Calculated properties

r2SCAN predicts that MgNb2O6 (space group Pbcn) has a volume of 11 A^3/atom. As measured, it has a volume of 11.31 Å³/atom (diffraction).
r2SCAN predicts that SrW3 (space group Cmcm) has a formation energy from the elements of 0.1 eV per atom.
r2SCAN predicts that LaCe2YO6 (space group P3m1) (remark: the magnetic order is undecided) has a net magnetic moment μ of 0.0 μ_B/atom.
r²SCAN+U predicts that Cu2SnO4 (space group P-1) has a largest atomic magnetic moment of 0.67 μ_B, a saturation magnetization of 0.00 T and an energy change from FM to the most stable non-FM ordering of -5.5 meV per magnetic atom.
r²SCAN+rVV10 gives BaZrNbSe5 (space group C2/m) (remark: the magnetic order is undecided) a net magnetic moment μ of 0.0 μ_B/atom.
r2SCAN gives YCo2Cu3 (space group Cmmm) a volume of 14 A^3/atom.
r²SCAN+U gives La2NiMnO6 (space group C2) a formation energy from the elements of -2.8 eV per atom.
r²SCAN+DMFT at 600 K with a fixed double counting predicts that VMo2MnB8 (space group R3m) (double counting: fixed, bands: r2scan, kelvin: 600) has a magnetic-ion share of the DMFT DOS at the gap edge where that share is smaller (0 if gapless or if a wide band sets the gap) of 0.00 %.
r²SCAN+rVV10 gives BiNi2MoO4NF2(010) surface (space group Cm) a specific surface energy of 0.7 J m⁻².
r2SCAN gives K2Fe2TiO6 (space group C2221) a formation energy from the elements of -2.1 eV per atom.
r2SCAN predicts that Sr3SnO4 (space group Pa-3) has a crystallographic density D_x of 5.39 g/cm3, a ΔE vs. competing phases of 50 meV per atom and a cohesion energy of 5.09 eV per atom.
PBEsol predicts that Ti2Co2NiCuIn2 (space group P-4m2) has a bulk modulus B of 162 GPa.